{"compound": "FeMgF6", "space_group": "P-1", "method": "r²SCANh", "V/N [Å³/atom]": 11.9}
{"compound": "CrLaO4", "space_group": "I4_1/amd", "method": "r²SCAN", "V/N [Å³/atom]": 15.0}
{"compound": "Ga2Fe15Ce2", "space_group": "R-3m", "method": "PBE", "V/N [Å³/atom]": 13.6}
{"compound": "PtP2H2", "space_group": "Fd-3m", "method": "r²SCAN+rVV10", "V/N [Å³/atom]": 14.6}
{"compound": "BiLu2Sm2Sb", "space_group": "I4mm", "method": "r²SCAN", "V/N [Å³/atom]": 28.9}
{"compound": "MnCaC", "space_group": "P4_2/nnm", "method": "r²SCAN", "V/N [Å³/atom]": 17.5}
{"compound": "ThLa3PSe5", "space_group": "Pmn2_1", "method": "r²SCAN+rVV10", "V/N [Å³/atom]": 27.2}
{"compound": "Hg2Mg2Li3", "space_group": "R-3m", "method": "r²SCAN", "V/N [Å³/atom]": 19.2}
{"compound": "Mn3O6H2", "space_group": "C2", "method": "r²SCAN+U", "V/N [Å³/atom]": 8.7}
{"compound": "Li6Sb", "space_group": "Immm", "method": "PBE", "V/N [Å³/atom]": 19.3}
{"compound": "TiGdN2", "space_group": "R-3m", "method": "PBE", "V/N [Å³/atom]": 12.1}
{"compound": "In3Ba5", "space_group": "I4/mcm", "method": "r²SCAN+rVV10", "V/N [Å³/atom]": 44.9}
{"compound": "orthorhombic perovskite RuSrO3", "method": "PBE", "V/N [Å³/atom]": 12.4, "observed": "volume 12.08 Å³/atom (diffraction)"}
{"compound": "CaBeC2O6", "space_group": "C2", "method": "r²SCAN", "V/N [Å³/atom]": 12.7}
{"compound": "Ru2Na5P2", "space_group": "I4/mmm", "method": "r²SCAN", "V/N [Å³/atom]": 24.6}
{"compound": "InVBr3", "space_group": "R-3c", "method": "r²SCAN+U+rVV10", "V/N [Å³/atom]": 28.0}